Calculated properties

tetragonal BiFeO2S (P4mm) | MACE-MPA-0 (machine-learned potential) (remark: not the ground state) | volume: 17 Å³ per atom
trigonal ordered Sn0.5Ge0.5Se2 (P-3m1) | rev-vdW-DF2 | volume: 24 Å³ per atom
ZrSnTe4 (P-3m1), +0.5% biaxial strain in the (0001) plane | r2SCAN+D3(BJ) | volume: 32 Å³ per atom
cubic OsO3 (osmium(VI) oxide) (Pm-3m) | r2SCAN | volume: 13 Å³ per atom
monoclinic ordered Ga0.25Al0.75N (Cm), Cm order | r2SCAN | volume: 11 Å³ per atom
collapsed tetragonal calcium iron arsenide | WC | volume: 16 Å³ per atom
tetragonal Ru7Co (P4/mmm) | GFN1-xTB (tight binding) | volume: 14 Å³ per atom
hexagonal VC (vanadium monocarbide) (P63/mmc) | PET-OMAD-S (machine-learned potential) | volume: 10 Å³ per atom; vs experiment: VC (Fm-3m): volume = 9.14 Å³/atom (diffraction)
orthorhombic CrNi2B3 (Amm2) | MACE-MPA-0 (machine-learned potential) | volume: 8 Å³ per atom
rhombohedral Au2BiCl (R3m) | PBEsol+D4 (remark: doubtful: it relaxed to a cell whose proportions differ from the given one's by over 8%) | volume: 24 Å³ per atom
cubic ErFe4Sb12 (Im-3) | PBE | volume: 23 Å³ per atom
B2 LuIr (Pm-3m) | PBEsol | volume: 18 Å³ per atom; vs experiment: volume = 18.50 Å³/atom (diffraction)
orthorhombic SbAl2PAs2 (Imm2) | PBE | volume: 26 Å³ per atom
monoclinic Pt3PdGe4 (Pm), +1% uniaxial strain along [010] | PBE | volume: 17 Å³ per atom
orthorhombic Zr2Ni2ZnGe (Amm2), +1% uniaxial strain along [010] | MACE-MPA-0 (machine-learned potential) | volume: 15 Å³ per atom
trigonal B2NP (P3m1), at 1.5 GPa | GFN1-xTB (tight binding) | volume: 10 Å³ per atom
hexagonal Ag3As (trisilver arsenide) (P63cm) | PET-OMAD-S (machine-learned potential) | volume: 18 Å³ per atom
Li3AgCl3Br (I4mm), +1% uniaxial strain along [110] | PBE | volume: 20 Å³ per atom
SrBaPb2S6 (I-42m) | PBEsol | volume: 28 Å³ per atom
LaCu2 (P6/mmm) | r2SCAN | volume: 21 Å³ per atom; vs experiment: volume = 20.76 Å³/atom (diffraction)
orthorhombic GeF2 (germanium(II) fluoride) (Pnma) | rev-vdW-DF2 | volume: 16 Å³ per atom; vs experiment: GeF2 (P212121): volume = 16.73 Å³/atom (diffraction)
trigonal PbSiN2 (P3m1) | PBE+D3(BJ) | volume: 15 Å³ per atom
BiCoO3 (R3c), +2% biaxial strain in the (0001) plane | MACE-MPA-0 (machine-learned potential) (remark: doubtful: it relaxed to a cell whose proportions differ from the given one's by over 8%) | volume: 13 Å³ per atom
O3-NaRuO2, -1.5% uniaxial strain along [0001] | PET-OMat-S+D3(BJ) (machine-learned potential) | volume: 11 Å³ per atom; vs experiment: unstrained NaRuO2 (R-3m): volume = 10.84 Å³/atom (diffraction)
trigonal Ga2PBr (P3m1) | LDA | volume: 26 Å³ per atom
hexagonal TaMoS4 (P-6m2) | LDA | volume: 18 Å³ per atom
anti-CdCl2-type cesium monoxide, +1% biaxial strain in the (0001) plane | PET-OMat-S (machine-learned potential) | volume: 37 Å³ per atom; vs experiment: unstrained Cs2O (R-3m): volume = 33.10 Å³/atom (diffraction)
Zn2SeTe (P3m1) | PBEsol | volume: 25 Å³ per atom
rutile titania (P42/mnm), -1% biaxial strain in the (001) plane | PBEsol | volume: 10 Å³ per atom; vs experiment: unstrained TiO2 (P42/mnm): volume = 10.38 Å³/atom (diffraction)
trigonal IrAsF (P3m1), at 2 GPa | rev-vdW-DF2 | volume: 16 Å³ per atom
cubic TaNiSi (F-43m) | optB88-vdW | volume: 15 Å³ per atom
trigonal ordered GaSe0.5S0.5 (P-3m1) | LDA | volume: 22 Å³ per atom